formula & symmetry & system & theory & remark & result & observed \\
\hline
gamma-TiAl & P4/mmm & -1% [100] uniaxial strain & PBEsol & - & lattice constant c 4.061 Å; density 3.953 g/cm³; mean distance to the nearest neighbour 2.768 Å; shortest distance from Al to its first shell of neighbours 2.768 Å; longest distance from Al to its first shell of neighbours 2.827 Å; mean transverse strain 0.270 % & TiAl (tetragonal P4/mmm): a = 2.826, c = 4.074 Å (phase in multiphase Dy-doped Ti-Al alloy, XRD Rietveld refinement); unstrained TiAl (L1_0, P4/mmm): density 3.89 g/cm³ \\
InAlO$_{3}$ & R3m & -1% biaxial strain parallel to (11-20) & PBEsol & - & lattice constant c 17.78 Å; density 5.827 g/cm³; mean distance to the nearest neighbour 1.927 Å; shortest distance from Al to its first shell of neighbours 1.868 Å; longest distance from Al to its first shell of neighbours 1.879 Å; strain normal to the (11-20) plane 0.992 % & - \\
Nb2CN & P4/mmm & +3% uniaxial strain along [100] & r2SCAN & - & lattice constant c 4.428 Å; density 7.901 g/cm³; mean distance to the nearest neighbour 2.214 Å; shortest distance from N to its first shell of neighbours 2.214 Å; longest distance from N to its first shell of neighbours 2.243 Å; mean transverse strain -0.799 % & - \\
14H-SiC & P3m1 & -1.5% biaxial strain in the (10-10) plane & PBE & - & lattice constant c 34.90 Å; density 3.252 g/cm³; mean distance to the nearest neighbour 1.876 Å; shortest distance from C to its first shell of neighbours 1.875 Å; longest distance from C to its first shell of neighbours 1.891 Å; strain normal to the (10-10) plane 0.509 % & unstrained SiC (P3m1): a = 3.08, c = 35.277 Å (diffraction); unstrained SiC (α (hexagonal), P63mc): density 3.21 g/cm³ \\
InGaNAs & R3m & +1% biaxial strain parallel to (11-20) & LDA & - & lattice constant c 19.77 Å; density 6.194 g/cm³; mean distance to the nearest neighbour 2.218 Å; shortest distance from As to its first shell of neighbours 2.498 Å; longest distance from As to its first shell of neighbours 2.539 Å; strain normal to the (11-20) plane -1.374 % & - \\
TiTaNbCo9 & P4mm & -1.6% biaxial strain in the (100) plane & PBE & - & lattice constant c 10.65 Å; density 10.17 g/cm³; mean distance to the nearest neighbour 2.503 Å; shortest distance from Ta to its first shell of neighbours 2.522 Å; longest distance from Ta to its first shell of neighbours 2.577 Å; strain normal to the (100) plane 1.576 % & - \\
ordered W$_{0.5}$Mo$_{0.5}$O$_{3}$ & P4/n & -2.25% [100] uniaxial strain & PBE & - & lattice constant c 8.202 Å; density 5.587 g/cm³; mean distance to the nearest neighbour 1.817 Å; shortest distance from W to its first shell of neighbours 1.747 Å; longest distance from W to its first shell of neighbours 1.917 Å; mean transverse strain 0.266 % & - \\
NbMoRu$_{2}$ & P4/mmm & +1.5% biaxial strain parallel to (100) & PBEsol & - & lattice constant c 7.490 Å; density 10.71 g/cm³; mean distance to the nearest neighbour 2.714 Å; shortest distance from Ru to its first shell of neighbours 2.685 Å; longest distance from Ru to its first shell of neighbours 2.886 Å; strain normal to the (100) plane -1.364 % & - \\
β-Si$_{3}$N$_{4}$ & - & +2.4% [1-100] uniaxial strain & PBEsol & - & lattice constant c 2.903 Å; density 3.143 g/cm³; mean distance to the nearest neighbour 1.742 Å; shortest distance from Si to its first shell of neighbours 1.740 Å; longest distance from Si to its first shell of neighbours 1.758 Å; mean transverse strain -0.646 % & unstrained Si3N4 (P63/m): density 3.21 g/cm³ (ceramic, 298 K, hot-pressed with 1% MgO, buoyancy); unstrained Si3N4 (β (hP14), P63/m): a = 7.608, c = 2.911 Å \\
BiSb$_{3}$SeTe$_{5}$ & R3m & +1.5% [001] uniaxial strain & PBE+D3(BJ) & - & lattice constant c 60.05 Å; density 6.859 g/cm³; mean distance to the nearest neighbour 3.008 Å; shortest distance from Bi to its first shell of neighbours 3.042 Å; longest distance from Bi to its first shell of neighbours 3.251 Å & - \\
ordered Cd$_{0.2}$Zn$_{0.8}$S & R3m & -1.2% biaxial strain parallel to (10-10) & PBEsol & - & lattice constant c 47.01 Å; density 4.434 g/cm³; mean distance to the nearest neighbour 2.323 Å; shortest distance from Zn to its first shell of neighbours 2.299 Å; longest distance from Zn to its first shell of neighbours 2.341 Å; strain normal to the (10-10) plane 1.118 % & - \\
SnRuAs$_{2}$ & R3m & pressure: 0.5 GPa & PBEsol & doubtful & lattice constant c 20.11 Å & - \\
LaFe$_{3}$Si$_{2}$ & P6/mmm & FM state & PBE & doubtful & lattice constant c 3.659 Å & - \\
wurtzite InSb & P6$_{3}$mc & +2% biaxial strain parallel to (10-10) & PBE & - & lattice constant c 7.854 Å; density 5.239 g/cm³; mean distance to the nearest neighbour 2.879 Å; shortest distance from Sb to its first shell of neighbours 2.879 Å; longest distance from Sb to its first shell of neighbours 2.922 Å; strain normal to the (10-10) plane -1.316 % & InSb (P63mc): a = 4.571, c = 7.522 Å (nanostructure, X-ray diffraction); unstrained InSb (cubic, F-43m): density 5.775 g/cm³ (300 K) \\
La$_{2}$Pt$_{3}$Pd$_{3}$ & P-4m2 & -2% biaxial strain parallel to (100) & LDA & - & lattice constant c 8.068 Å; density 14.14 g/cm³; mean distance to the nearest neighbour 2.858 Å; shortest distance from Pt to its first shell of neighbours 2.858 Å; longest distance from Pt to its first shell of neighbours 2.935 Å; strain normal to the (100) plane 2.458 % & - \\
TaMoN$_{2}$ & P6$_{3}$/mmc & -0.75% biaxial strain parallel to (10-10) & r2SCAN & - & lattice constant c 11.39 Å; density 12.25 g/cm³; mean distance to the nearest neighbour 2.186 Å; shortest distance from Mo to its first shell of neighbours 2.209 Å; longest distance from Mo to its first shell of neighbours 2.214 Å; strain normal to the (10-10) plane 0.435 % & - \\
B6P & R-3m & -1% biaxial strain in the (10-10) plane & PBEsol & - & lattice constant c 11.68 Å; density 2.666 g/cm³; mean distance to the nearest neighbour 1.751 Å; shortest distance from P to its first shell of neighbours 1.897 Å; longest distance from P to its first shell of neighbours 1.909 Å; strain normal to the (10-10) plane 0.373 % & unstrained B6P (boron carbide type, R-3m): a = 5.984, c = 11.85 Å (300 K, X-ray diffraction), density 2.597 g/cm³ (300 K, X-ray) \\
MnCo$_{4}$Ni$_{3}$ & P-4m2 & +3% biaxial strain parallel to (100) & PBEsol & - & lattice constant c 7.111 Å; density 8.929 g/cm³; mean distance to the nearest neighbour 2.421 Å; shortest distance from Mn to its first shell of neighbours 2.473 Å; longest distance from Mn to its first shell of neighbours 2.595 Å; strain normal to the (100) plane -3.568 % & - \\
NaInO$_{2}$ & R-3m & +2% [11-20] uniaxial strain & PBEsol & - & lattice constant c 16.32 Å; density 5.604 g/cm³; mean distance to the nearest neighbour 2.253 Å; shortest distance from In to its first shell of neighbours 2.197 Å; longest distance from In to its first shell of neighbours 2.227 Å; mean transverse strain -0.502 % & unstrained NaInO2 (CsCl2I type, R-3m): a = 3.235, c = 16.35 Å \\
ordered Sc$_{0.8}$In$_{0.2}$N & R-3m & +0.5% [11-20] uniaxial strain & LDA & - & lattice constant c 38.48 Å; density 5.395 g/cm³; mean distance to the nearest neighbour 2.224 Å; shortest distance from Sc to its first shell of neighbours 2.204 Å; longest distance from Sc to its first shell of neighbours 2.240 Å; mean transverse strain -0.104 % & - \\
LiMnS$_{2}$ & R-3m & -2.25% biaxial strain parallel to (10-10) & PBE & not the ground state & lattice constant c 17.69 Å; density 3.288 g/cm³; mean distance to the nearest neighbour 2.451 Å; shortest distance from Mn to its first shell of neighbours 2.407 Å; longest distance from Mn to its first shell of neighbours 2.546 Å; strain normal to the (10-10) plane 2.395 % & - \\
Ti$_{3}$W$_{3}$Al$_{2}$C$_{4}$ & P-3m1 & -0.75% biaxial strain parallel to (10-10) & PBE & - & lattice constant c 18.60 Å; density 8.996 g/cm³; mean distance to the nearest neighbour 2.223 Å; shortest distance from Al to its first shell of neighbours 2.777 Å; longest distance from Al to its first shell of neighbours 3.032 Å; strain normal to the (10-10) plane 0.468 % & - \\
HfMoN$_{2}$ & P-3m1 & -0.8% biaxial strain parallel to (10-10) & PBE & - & lattice constant c 5.761 Å; density 11.50 g/cm³; mean distance to the nearest neighbour 2.221 Å; shortest distance from Mo to its first shell of neighbours 2.209 Å; longest distance from Mo to its first shell of neighbours 2.211 Å; strain normal to the (10-10) plane 0.573 % & - \\
C & R-3m & -1% [11-20] uniaxial strain & rVV10 & - & lattice constant c 20.61 Å; density 2.216 g/cm³; mean distance to the nearest neighbour 1.417 Å; shortest distance from C to its first shell of neighbours 1.417 Å; longest distance from C to its first shell of neighbours 1.426 Å; mean transverse strain 0.069 % & unstrained C (lonsdaleite, P63/mmc): density 3.51 g/cm³ \\
LaLuAl$_{2}$O$_{6}$ & P-3m1 & - & PBE & doubtful & lattice constant c 11.43 Å; mean distance from the Lu site to its 6 nearest neighbours 2.256 Å & - \\
Sc$_{2}$AlN$_{3}$ & R3 & - & PBEsol & doubtful & lattice constant c 13.43 Å & - \\
SnPb$_{3}$ & P-4m2 & - & PBE & doubtful & lattice constant c 6.902 Å & - \\
S & P3$_{2}$21 & - & PBE+D3(BJ) & - & lattice constant c 4.426 Å; density 2.274 g/cm³; mean distance to the nearest neighbour 2.084 Å; shortest distance from S to its first shell of neighbours 2.084 Å; longest distance from S to its first shell of neighbours 2.084 Å & S (amorphous): density 2.046 g/cm³ (listed as specific gravity) \\
Zr3Mo3C2N4 & P3m1 & - & r2SCAN & doubtful & lattice constant c 17.13 Å; mean distance from the Zr site to its 6 nearest neighbours 2.300 Å & - \\
ordered Ge$_{0.7}$Si$_{0.3}$ & R3m & +0.5% biaxial strain parallel to (11-20) & PBE & - & lattice constant c 49.22 Å; density 4.309 g/cm³; mean distance to the nearest neighbour 2.437 Å; shortest distance from Ge to its first shell of neighbours 2.436 Å; longest distance from Ge to its first shell of neighbours 2.502 Å; strain normal to the (11-20) plane -0.204 % & - \\
Pt$_{3}$NiAl$_{4}$ & R3 & +3% [11-20] uniaxial strain & PBE & - & lattice constant c 8.330 Å; density 10.79 g/cm³; mean distance to the nearest neighbour 2.538 Å; shortest distance from Pt to its first shell of neighbours 2.517 Å; longest distance from Pt to its first shell of neighbours 3.140 Å; mean transverse strain -0.925 % & - \\
gamma-InSe & - & -2% [11-20] uniaxial strain & PBE+D3(BJ) & - & lattice constant c 25.05 Å; density 5.540 g/cm³; mean distance to the nearest neighbour 2.653 Å; shortest distance from In to its first shell of neighbours 2.652 Å; longest distance from In to its first shell of neighbours 2.792 Å; mean transverse strain 0.540 % & unstrained InSe (rhombohedral, R3m): c = 24.85 Å, density 5.53 g/cm³ \\